First-principles data

ordered CGe2.5Si2.5 (Pm) by GFN1-xTB (tight binding) (remark: doubtful: it relaxed to a cell whose proportions differ from the given one's by over 8%) => wavenumber of the lowest-lying optical phonon at the Brillouin zone centre (negative if imaginary) 49.29 cm⁻¹
Sn2C3Si3 (P3m1) by PET-OMAD-S (machine-learned potential) => wavenumber of the lowest-lying optical phonon at the Brillouin zone centre (negative if imaginary) -266.5 cm⁻¹
CuAl5 (P-3m1), -3% uniaxial strain along [0001] by MACE-MPA-0 (machine-learned potential) => wavenumber of the lowest-lying optical phonon at the Brillouin zone centre (negative if imaginary) 19.78 cm⁻¹
Pd2Si (palladium silicide) (Pnma) by PBEsol => wavenumber of the lowest-lying optical phonon at the Brillouin zone centre (negative if imaginary) 58.51 cm⁻¹
Fe2PdNi (P4/mmm) by MACE-MPA-0 (machine-learned potential) => wavenumber of the lowest-lying optical phonon at the Brillouin zone centre (negative if imaginary) 143.7 cm⁻¹
LaScO3 (lanthanum scandate) (P21/m), with the lattice vectors of LaYO3 by PBEsol => wavenumber of the lowest-lying optical phonon at the Brillouin zone centre (negative if imaginary) 100.9 cm⁻¹, average high-frequency dielectric constant 4.828, zero-frequency electronic refractive index (directional average) 2.197; vs measured: LaScO3 (Pnma): refractive index 2.11 (film, ellipsometry at 400 nm)
ordered InP0.5As0.5 (P3m1), uniaxial strain ∥ [0001]: -0.5% by GFN1-xTB (tight binding) => wavenumber of the lowest-lying optical phonon at the Brillouin zone centre (negative if imaginary) 30.34 cm⁻¹
CdMnS2 (P-3m1) by PBE (remark: not the ground state) => wavenumber of the lowest-lying optical phonon at the Brillouin zone centre (negative if imaginary) 61.22 cm⁻¹
Nb3ReS8 (R3m) by GFN1-xTB (tight binding) => wavenumber of the lowest-lying optical phonon at the Brillouin zone centre (negative if imaginary) 97.42 cm⁻¹
NaIrSi3 (I4mm) by SevenNet-0 (machine-learned potential) (remark: doubtful: it relaxed to a cell whose proportions differ from the given one's by over 8%) => wavenumber of the lowest-lying optical phonon at the Brillouin zone centre (negative if imaginary) 80.31 cm⁻¹
ordered Ba0.5Sr0.5ZrO3 (Fm-3m), with the lattice vectors of BaCaZr2O6 by MACE-MPA-0+D3(BJ) (machine-learned potential) => wavenumber of the lowest-lying optical phonon at the Brillouin zone centre (negative if imaginary) -153.6 cm⁻¹
KScTi2O6 (P4/mmm) by PBE => wavenumber of the lowest-lying optical phonon at the Brillouin zone centre (negative if imaginary) -264.4 cm⁻¹
tetragonal lead titanate (P4mm) by PBEsol => wavenumber of the lowest-lying optical phonon at the Brillouin zone centre (negative if imaginary) 89.30 cm⁻¹, average high-frequency dielectric constant 7.190, zero-frequency electronic refractive index (directional average) 2.681, birefringence Δn (ne − no) -0.111; vs measured: electronic permittivity 6.25, refractive index 2.75 (tetragonal, at 589 nm)
ordered AlP0.5As0.5 (R3m) by GFN1-xTB (tight binding) => wavenumber of the lowest-lying optical phonon at the Brillouin zone centre (negative if imaginary) 66.81 cm⁻¹
Al2AsSb (Pmn21), on the lattice of Ga2AsSb by PET-OMat-S (machine-learned potential) => wavenumber of the lowest-lying optical phonon at the Brillouin zone centre (negative if imaginary) 61.35 cm⁻¹
Fe5Co3B4 (Cm) by MACE-MPA-0 (machine-learned potential) => wavenumber of the lowest-lying optical phonon at the Brillouin zone centre (negative if imaginary) 137.8 cm⁻¹
SrAs2O6 (P-31m), P = 4 GPa by PET-OMat-S (machine-learned potential) => wavenumber of the lowest-lying optical phonon at the Brillouin zone centre (negative if imaginary) 128.9 cm⁻¹
ordered HgSe0.5Te0.5 (P-4m2) by PBE => wavenumber of the lowest-lying optical phonon at the Brillouin zone centre (negative if imaginary) 14.85 cm⁻¹
La2O3 (lanthanum oxide) (P-3m1) by LDA => wavenumber of the lowest-lying optical phonon at the Brillouin zone centre (negative if imaginary) 108.1 cm⁻¹
ordered In0.8Al0.2As (R3m) by PBEsol => wavenumber of the lowest-lying optical phonon at the Brillouin zone centre (negative if imaginary) 31.32 cm⁻¹
Pd3P2S8 (palladium thiophosphate) (P-3m1), (0001) in-plane biaxial strain of -1.5%, no out-of-plane cell relaxation by PBE+D3(BJ) => wavenumber of the lowest-lying optical phonon at the Brillouin zone centre (negative if imaginary) 79.55 cm⁻¹, average high-frequency dielectric constant 7.563, zero-frequency electronic refractive index (directional average) 2.750
δ-WN (P-6m2), -1.5% uniaxial strain along [11-20] by PBE => wavenumber of the lowest-lying optical phonon at the Brillouin zone centre (negative if imaginary) 449.2 cm⁻¹
anatase (titanium dioxide), uniaxial strain ∥ [110]: +2% by Buckingham (force field) => wavenumber of the lowest-lying optical phonon at the Brillouin zone centre (negative if imaginary) 213.7 cm⁻¹
La2Si2O7 (lanthanum disilicate) (Fd-3m), -2.4% uniaxial deformation along [001], cell otherwise fixed by MACE-MPA-0+D3(BJ) (machine-learned potential) => wavenumber of the lowest-lying optical phonon at the Brillouin zone centre (negative if imaginary) 52.19 cm⁻¹
TaSi4C5 (R3m) by PET-MAD-S 1.6 (machine-learned potential) => wavenumber of the lowest-lying optical phonon at the Brillouin zone centre (negative if imaginary) 96.63 cm⁻¹
WRhCo2 (P4/mmm) by PBE => wavenumber of the lowest-lying optical phonon at the Brillouin zone centre (negative if imaginary) 104.0 cm⁻¹
MoSeTe (P63mc) by PET-OMat-S+D3(BJ) (machine-learned potential) => wavenumber of the lowest-lying optical phonon at the Brillouin zone centre (negative if imaginary) 28.22 cm⁻¹
zinc-blende mercury selenide, biaxial ε∥ = +3%, (001) plane by MACE-MPA-0 (machine-learned potential) => wavenumber of the lowest-lying optical phonon at the Brillouin zone centre (negative if imaginary) 93.60 cm⁻¹
TiHfSi (P63/mmc) by PBE => wavenumber of the lowest-lying optical phonon at the Brillouin zone centre (negative if imaginary) 110.1 cm⁻¹
PbBiGaTe4 (I-4m2) by MACE-MPA-0 (machine-learned potential) => wavenumber of the lowest-lying optical phonon at the Brillouin zone centre (negative if imaginary) -117.5 cm⁻¹
ZrIr4In (F-43m) by PET-OMat-S (machine-learned potential) => wavenumber of the lowest-lying optical phonon at the Brillouin zone centre (negative if imaginary) -91.47 cm⁻¹
ordered Hg0.5Zn0.5Te (P3m1) by r²SCAN => wavenumber of the lowest-lying optical phonon at the Brillouin zone centre (negative if imaginary) 27.78 cm⁻¹